DFT results

C14 YOs2 (P63/mmc) by LAK => lattice parameter a 5.350 angstrom, unit-cell parameter c 8.920 angstrom [experimental value: a = 5.307, c = 8.786 Å (MgZn2 type (C14))]
SbTeI (C2/m) by PBE0 => theoretical minimum vertical gap between the valence and conduction bands 2.31 eV
titanite-type CaSi2O5 by HSE06+D3 => isotropic modulus of rigidity 74.1 GPa, E (polycrystalline average) 196 GPa, isotropic Poisson's ratio 0.325, elastic stiffness coefficient c11 288 GPa, elastic stiffness coefficient c12 94.5 GPa, elastic stiffness coefficient c13 98.1 GPa
low-BaSi2O5 by GGA-PBE => lattice parameter a 13.661 angstrom, b 7.779 angstrom, unit-cell parameter c 4.704 angstrom [experimental value: a = 13.538, b = 7.696, c = 4.636 Å (powder XRD, on the paper's own axes)]
LiI (Fm-3m) by BLYP => elastic stiffness coefficient c33 22.1 GPa, elastic stiffness coefficient c44 13.4 GPa, elastic stiffness coefficient c66 13.4 GPa [experimental value: C44 = 14.07 GPa (NaCl type, single crystal, 295 K)]
PbCl2-type BaBr2 by BEEF-vdW => formation energy from the elements -2.33 eV per atom [experimental value: formation enthalpy = -180.4 kcal/mol (298 K)]
BaIn2O4 (P21/c) by AM05 => cell volume per atom 14.8 A^3/atom [experimental value: volume = 14.68 Å³/atom (diffraction)]
Ca5(PO4)3F (P63/m) by r2SCAN0 => formation energy from the elements -3.32 eV per atom [experimental value: formation enthalpy = -13744 kJ/mol for Ca10(PO4)6F2, or -3.3916 eV/atom (apatite, 298.15 K)]